Calculated properties

compound; symmetry; system; functional; remark; result; expt.
SrCaZnBiAs; Cmc2_1; -; HISS; -; "hole effective mass (harmonic mean over directions) 0.152 m0; energy of mixing ΔE_mix (reference states: SrCaZnAs2 and SrCaZnBi2, both in space group Cmc21) 2.432 meV per atom"; -
Cd3Zn2S4Se; R3m; -1.5% [11-20] uniaxial strain, lateral dimensions fixed; GGA-PBEsol; -; lowest zone-center optical phonon frequency (negative if imaginary) 25.19 cm^-1; -
K4BeBi2; R-3m; -; WC; -; cell volume per atom 41.1 Å^3/atom; -
Mg5Zn2O7; I4/mmm; -; GGA-PBEsol; -; εs 13.1; -
BaNbNO2; P4mm; -; r2SCAN meta-GGA; -; "unit cell dimension a 4.053 angstrom; c 4.453 angstrom; calculated density 6.272 g/cm3; nearest-neighbor distance averaged over all atoms 2.105 angstrom"; -
Ba2Ta2O7; Imma; shear strain of +1.2% between the [001] and [010] directions; r2SCAN meta-GGA; -; "nearest-neighbor distance averaged over all atoms 2.080 angstrom; shortest bond length from Ta to its first coordination sphere 1.932 angstrom; maximum first-shell Ta–neighbour separation r_max 2.040 angstrom"; -
AuZn2AlTe4; I-42m; at the lattice parameters of AgZn2AlTe4; optPBE-vdW; without LO-TO splitting; maximum zone-center phonon frequency (no LO-TO splitting) 291 cm^-1; -
Mg4SnSe2Te3; R3m; -; r2SCAN+rVV10; -; cell volume per atom 24.9 Å^3/atom; -
TlBiF6; R-3m; -; HSE06 hybrid DFT; -; calculated minimum vertical band gap 3.341 eV; -
KNaTeBr6; P312; +1% [11-20] uniaxial strain, lateral dimensions fixed; DFT-LDA; -; "strain-induced change in total energy 0.114 meV per atom; tension-positive uniaxial stress 0.222 GPa"; -
Sc2ZrN3; Immm; -0.5% uniaxial deformation along [010]; HSE12s; -; calculated Eg 0.00 eV; -
LuAgCuZn3; Amm2; -; r2SCAN+D4; -; calculated Eg 0.00 eV; -
LaCoAgSi2; F222; -; GGA-PBEsol; -; net magnetic moment μ 0.23 Bohr magnetons per atom; -
bcc Mo; -; -; HSE06 hybrid DFT; -; average DOS within approximately ±0.4 eV of the Fermi level 0.472 states/eV per atom; -
tetragonal PbTiO3; -; +4.5% (110) biaxial strain; SCAN+rVV10; -; "strain-induced change in total energy 29.44 meV per atom; mean in-plane normal stress in the tension-positive convention 8.174 GPa"; -
Tl4SbBi3; P-43m; on the lattice of In4SbBi3; DFT-LDA; -; average DOS within approximately ±0.2 eV of the Fermi level 0.147 states/eV per atom; -
NaSc2NbO6; R3; -; MACE-MPA-0 (machine-learned potential); -; "second-order elastic constant C44 50.65 GPa; Γ-point frequency of the computational cell's topmost phonon branch 679.0 cm^-1; Voigt-Reuss-Hill Poisson ratio ν_VRH 0.287; isotropic aggregate VP 6.914 km/s; speed of sound (shear waves, polycrystal) 3.779 km/s; Debye characteristic temperature from elastic data 540.5 K"; -
Rh2PtCu3; Amm2; -; HSE06 hybrid DFT; -; calculated Eg 0.00 eV; -
YSc2InN4; P4/mmm; -; LDA (VWN); -; calculated minimum vertical band gap 0.187 eV; -
Nd2Ir3Pt; R-3m; -; GGA-PBEsol; -; "average DOS within approximately ±0.4 eV of the Fermi level 2.389 states/eV per atom; spin polarization near EF 76.44 %; largest on-site spin moment 3.014 Bohr magnetons; energy of mixing ΔE_mix (reference states: NdPt2 and NdIr2, both in space group Fd-3m) 9.290 meV per atom"; -
CaMn2Bi2; I4/mmm; at p = 0.5 GPa; r2SCAN meta-GGA; -; "unit cell dimension a 4.286 angstrom; c 14.48 angstrom; calculated density 7.090 g/cm3; nearest-neighbor distance averaged over all atoms 2.959 angstrom; average nearest-neighbor distance at the 8-coordinate Ca site 3.519 angstrom"; -
CaLaMg4As4; C2/m; -; PET-MAD-S 1.6 (machine-learned potential); -; "speed of sound (shear waves, polycrystal) 3.016 km/s; Debye characteristic temperature from elastic data 345.4 K"; -
Sc2AsPSe6Te2; P1; -; GGA-PBEsol; doubtful; "mean electronic dielectric constant ε∞ 14.51; n_avg (long-wavelength limit, mean over directions) 3.809"; -
HfPdAgAl; F-43m; -; vdW-DF-cx; -; cell volume per atom 16.7 Å^3/atom; -
Na2TiCrS4; P2/m; -; MACE-MPA-0 (machine-learned potential); -; bulk modulus B0 56 GPa; -
LaZn3Al; I4mm; -; WC; -; cell volume per atom 19.0 Å^3/atom; -
VIr3; Pm-3m; at 9 GPa; BEEF-vdW; -; "average DOS within approximately ±0.2 eV of the Fermi level 0.558 states/eV per atom; Fermi-surface average of vF 4.708 10⁵ m/s"; -
wolframite-type NiMoO4; -; +2% (010) biaxial strain; r2SCAN+rVV10; not the ground state; largest on-site spin moment 1.679 Bohr magnetons; unstrained NiMoO4 (C2/m): ordered moment = 1.62 μB (for Ni, 1.5 K, neutron powder diffraction)
La2PdZnO6; R-3; -; r2SCAN meta-GGA; -; electron effective mass 1.43 m0; -
MgRu2Al3; P4/mmm; -; r2SCAN meta-GGA; -; formation enthalpy -0.57 eV atom⁻¹; -
4H-Ag; P63/mmc; -2.4% uniaxial strain along [11-20]; WC; -; "average DOS within approximately ±0.2 eV of the Fermi level 0.279 states/eV per atom; Fermi-surface average of vF 13.51 10⁵ m/s"; -
Cs2PbCl2At2; I4/mmm; at p = 1.5 GPa; rSCAN; -; calculated Eg 2.55 eV; -